We ran DFT (LDA) on CdSnS2(11-20) (P63mc) (6.0-Å-thick slab) and found that its theoretical minimum direct energy gap is 1.752 eV.

We ran DFT-r2SCAN on double perovskite Sr2ScNbO6(010) (P21/c) (8.5-Å-thick slab) and found that its theoretical minimum direct energy gap is 3.293 eV.

When CsPbAs(010) (R3m) (15.3-Å-thick slab) is calculated with HISS, the theoretical minimum direct energy gap is 1.063 eV.

We ran r2SCAN+D4 on a (100) slab of okayamalite (Ca2B2SiO7) (3.5-Å-thick slab) and found that its theoretical minimum direct energy gap is 4.829 eV.

We ran HSEsol on the (010) surface of Ag2GeS3 (Cc) (18.1 Å film) and found that its theoretical minimum direct energy gap is 1.845 eV. Experiment gives bulk Ag2GeS3 (Cmc21) a smallest direct gap of 2.13 eV (powder, UV-vis diffuse reflectance).

When a sheet of Ge2ZrF8 (C2/m) (2 layers) is calculated with DFT (LDA), the theoretical minimum direct energy gap is 4.487 eV.

When Rb2KRhCl6(11-20) (P-3m1) (10.5-Å-thick slab) is calculated with sX-LDA, the theoretical minimum direct energy gap is 3.320 eV.

We ran r2SCAN+rVV10 on a freestanding sheet of ordered SnS0.5Se1.5 (Cm) (2-layer stack) and found that its theoretical minimum direct energy gap is 1.220 eV.

When BeTl2SiTe4(100) (I-42m) (12.5-Å-thick slab) is calculated with DFT-HSE06, the theoretical minimum direct energy gap is 1.075 eV.

We ran DFT-HSE06 on ordered Mg0.25Zn0.75O(010) (P21/m) (7.5-Å-thick slab) and found that its theoretical minimum direct energy gap is 1.881 eV. In experiments on Mg0.25Zn0.75O (alloy, wurtzite, P63mc), the band gap is 3.8 eV (film, 300 K, optical absorption).

When SrAgBi(001) (P4/nmm) (7.5-Å-thick slab) is calculated with DFT-HSE06, the theoretical minimum direct energy gap is 0.150 eV.

We ran DFT-r2SCAN on BaScAuTe3 (Cmcm) and found that its theoretical minimum direct energy gap is 0.601 eV.

We ran HSE06+D3 on a freestanding sheet of InGeTe3 (R-3) (2-layer stack) and found that its theoretical minimum direct energy gap is 1.468 eV and its hole effective mass (harmonic mean over directions) is 0.274 m_0.

When a (110) film of Pb3S2I2 (about 12 Å thick (on the ordered crystal's own axes), with Ge for the outermost Pb) is calculated with DFT-HSE06, the theoretical minimum direct energy gap is 2.662 eV.

When a freestanding sheet of HfTeHI (R3m) (2-layer stack) is calculated with HSE06+D3(BJ), the theoretical minimum direct energy gap is 1.467 eV and the hole effective mass (harmonic mean over directions) is 0.598 m_0.

When the (110) surface of CdSnSb2 (I-42d) (13.8 Å film) is calculated with SCAN+rVV10, the theoretical minimum direct energy gap is 0.378 eV.

When tetragonal Ag2CdI4(101) (I-42m) (17.0-Å-thick slab) is calculated with DFT-PBEsol, the theoretical minimum direct energy gap is 1.982 eV.

We ran DFT-HSE06 on SrGeSe3(001) (C2/m) (14.1-Å-thick slab) and found that its theoretical minimum direct energy gap is 2.496 eV.

When a freestanding sheet of tetragonal BiOBr (P4/nmm) (3-layer stack) is calculated with PBEsol+D3(BJ), the theoretical minimum direct energy gap is 2.537 eV. Experimentally, bulk BiOBr (P4/nmm) has a smallest direct gap of 3.0 eV (293 K, optical absorption).

When ZnBr2(110) (I-42d) (8.2-Å-thick slab) is calculated with HSE12, the theoretical minimum direct energy gap is 4.913 eV.

When ordered Cd0.5Hg0.5Te (I-42d) is calculated with DFT-HSE06, the theoretical minimum direct energy gap is 0.690 eV.

We ran mTASK on a freestanding sheet of Hf2SnS5Se (Cm) (1-layer) and found that its theoretical minimum direct energy gap is 2.280 eV.

We ran HSEsol on ordered Mg0.5Cd0.5S (Pna21) and found that its theoretical minimum direct energy gap is 3.177 eV.

When KPbBi (P63mc) is calculated with DFT-HSE06, the theoretical minimum direct energy gap is 0.579 eV.

When Pt3SSe3Te2(010) (Cm) (3.9-Å-thick slab) is calculated with DFT-PBEsol, the theoretical minimum direct energy gap is 0.883 eV.

We ran DFT-HSE06 on YMoN3(100) (Ama2) (7.4-Å-thick slab) and found that its theoretical minimum direct energy gap is 3.096 eV.

We ran TASK on Li2O(110) (P42/mnm) (12.1-Å-thick slab) (remark: doubtful) and found that its theoretical minimum direct energy gap is 2.725 eV.

We ran DFT (LDA) on YBiO4(001) (P2/c) (10.9-Å-thick slab) and found that its theoretical minimum direct energy gap is 1.089 eV.

We ran HSE06+D3(BJ) on ordered InSe0.5S0.5 (Imm2) and found that its theoretical minimum direct energy gap is 1.442 eV and its hole effective mass (harmonic mean over directions) is 0.315 m_0.

We ran HSE12s on Ca2RuH6(111) (Fm-3m) (4.1-Å-thick slab) and found that its theoretical minimum direct energy gap is 3.900 eV.

We ran HISS+SOC on AgSbSe (Pnma) and found that its theoretical minimum direct energy gap is 0.743 eV and its hole effective mass (harmonic mean over directions) is 0.162 m_0.

When YSc2InN4(110) (Imma) (4.6-Å-thick slab) is calculated with DFT-r2SCAN, the theoretical minimum direct energy gap is 1.454 eV.